DFT results

1. InPtZr6 in Pm-3: DFT-HSE06 average volume per atom 21.2 Å³/atom
2. ZnSc2GeO6 in P-3m1: DFT (LDA) (remark: doubtful: it includes the strain energy of another functional's geometry) enthalpy of formation -2.52 eV atom⁻¹
3. GaInCu2S4 in I-4, +1.5% uniaxial deformation along [110], cell otherwise fixed: DFT-r2SCAN ΔE vs. the undeformed cell 1.794 meV per atom, σ (uniaxial, tension positive) 1.897 GPa
4. barium cyanamide in R-3m: SCAN+rVV10 average volume per atom 20.1 Å³/atom
5. MgRb4P2 in R-3m: DFT-HSE06 elastic stiffness constant C13 6.82 GPa, elastic stiffness constant C33 34.62 GPa, elastic stiffness constant C44 4.50 GPa, Voigt-Reuss-Hill Poisson ratio ν_VRH 0.302, speed of sound (longitudinal, polycrystalline) 3.089 km s⁻¹, polycrystalline transverse sound velocity 1.646 km s⁻¹
6. Cd3S2Te in I-4m2: DFT-r2SCAN average volume per atom 28.4 Å³/atom
7. SnAg2BeSe4 in I-4: DFT-PBEsol lowest ω_opt(Γ) (< 0 if imaginary) 26.76 cm^-1, orientation-averaged phonon thermal conductivity at 300 K 1.168 W m⁻¹ K⁻¹, c-axis κ_lat at 300 K 0.971 W m⁻¹ K⁻¹, lattice thermal conductivity (κxx + κyy + κzz)/3 at 300 K with one isotope per element 1.172 W m⁻¹ K⁻¹
8. MgPb4S5 in R-3m: PET-MAD-S 1.6 (machine-learned potential) (remark: without LO-TO splitting) highest phonon wavenumber at q = 0 (without LO–TO splitting) 303 cm^-1
9. InNaGeF6 in P312: PET-MAD-S 1.6 (machine-learned potential) lowest ω_opt(Γ) (< 0 if imaginary) 37.13 cm^-1
10. BiMg4SbN6 in Cm: HLE17 hole effective mass (harmonic mean over directions) 0.635 m0
11. TiTlAg3S4 in P-43m: DFT-PBEsol Voigt-Reuss-Hill Poisson ratio ν_VRH 0.420, speed of sound (longitudinal, polycrystalline) 3.188 km s⁻¹, polycrystalline transverse sound velocity 1.182 km s⁻¹, θD from the mean sound velocity 137.4 K
12. AuO2F6 in P-1, under an applied pressure of 3 GPa: HSE06+D3(BJ) average volume per atom 12.1 Å³/atom [measured: AuO2F6 (P-1) at ambient pressure: volume = 13.06 Å³/atom (diffraction)]
13. hcp Au in P63/mmc: DFT-PBEsol (remark: without LO-TO splitting) highest phonon wavenumber at q = 0 (without LO–TO splitting) 148 cm^-1
14. SrBa2SeO6 in Fm-3m: DFT-r2SCAN a-axis length 8.378 Å, density 6.067 g cm⁻³, mean nearest-neighbour distance 2.101 Å
15. Ti2Hf2CN in Pm: OFR2 (remark: doubtful: it includes the strain energy of another functional's geometry) enthalpy of formation -1.07 eV atom⁻¹
16. titanium monosulfide in P63/mmc, uniaxial strain ε = -2.4% along [1-100]: vdW-DF2 computed bandgap 0.00 eV